DFT results

CaPdF4 [I4/mcm, no. 140] by HSE06 -> calculated lowest direct bandgap 3.44 eV
wurtzite-stannite Cu2ZnSiSe4 by r2SCANh -> calculated lowest direct bandgap 1.62 eV, calculated SOC-corrected band gap 1.59 eV, crystal density 5.27 g/cc, decomposition energy (negative if stable) -13 meV/atom [measured: smallest direct gap 2.35 eV (wurtz-stannite, 300 K), band gap 2.2 eV (wurtz-stannite, indirect, E parallel to c, extrapolated to 0 K), density 5.22 g/cm³ (orthorhombic)]
CdZn3Au2Ga2S8 [P1, no. 1] by HSE06 -> calculated lowest direct bandgap 2.61 eV
Ba2VN3 [Cmce, no. 64] by HSE06 -> calculated lowest direct bandgap 2.40 eV, calculated SOC-corrected band gap 2.40 eV
Ag2ZnGeS4 [I-42m, no. 121] by HSE06 -> calculated lowest direct bandgap 1.75 eV [measured: band gap 2.5 eV (tetragonal)]
ZnIn2GeP4 [I-42m] by HSE06 -> calculated lowest direct bandgap 1.74 eV, calculated SOC-corrected band gap 1.70 eV
SrZrO3 [Pnma, no. 62] by HSE06 -> calculated lowest direct bandgap 5.36 eV, calculated SOC-corrected band gap 5.32 eV, crystal density 5.46 g/cc, decomposition energy (negative if stable) -35 meV/atom [measured: density 5.48 g/cm³]
thortveitite-type Cd2V2O7 by HSE06 -> calculated lowest direct bandgap 4.35 eV, crystal density 4.67 g/cc, decomposition energy (negative if stable) -43 meV/atom
rutile GeO2 [P42/mnm] by HSE06 -> calculated lowest direct bandgap 3.74 eV [measured: band gap 4.6 eV (rutile, single crystal, spectroscopic ellipsometry)]
TlPaO3 [Pm-3m, no. 221] by HSE06 -> calculated lowest direct bandgap 4.20 eV
SrSn3Te4 [Pm-3m, no. 221] by r2SCAN+rVV10 -> calculated lowest direct bandgap 0.31 eV
V4Mo2O13 [P1, no. 1] by r2SCAN+U -> calculated lowest direct bandgap 0.43 eV
InAl(BO3)2 [R-3, no. 148] by HSE06 -> calculated lowest direct bandgap 6.10 eV, crystal density 4.73 g/cc, decomposition energy (negative if stable) 7 meV/atom
MgZnSi2P4 [I-4] by r2SCAN -> calculated lowest direct bandgap 1.61 eV
briartite (Cu2FeGeS4) by HSE06 -> calculated lowest direct bandgap 2.23 eV, calculated SOC-corrected band gap 1.92 eV
RbZnAuS2 [Cccm, no. 66] by HSE06 -> calculated lowest direct bandgap 2.78 eV
In2SnS [I-42d, no. 122] by HSE06 -> calculated lowest direct bandgap 0.21 eV
MgV2O5 [Cmcm, no. 63] by HSE06 -> calculated lowest direct bandgap 3.88 eV, crystal density 3.40 g/cc, decomposition energy (negative if stable) -3 meV/atom
CuPtSbS3 [P212121, no. 19] by HSE06 -> calculated lowest direct bandgap 1.38 eV
Ga2VO4 [Imma, no. 74] by HSE06 -> calculated lowest direct bandgap 0.75 eV
Be2GeSiAs4 [I-4, no. 82] by HSE06 -> calculated lowest direct bandgap 1.72 eV
MgGa2SnN4 [Pmn21] by HSE06 -> calculated lowest direct bandgap 2.46 eV
SbAsTe3 [C2/m] by HSE06 -> calculated lowest direct bandgap 1.03 eV
NiCO3 [R-3c] by r2SCAN+U -> calculated lowest direct bandgap 4.12 eV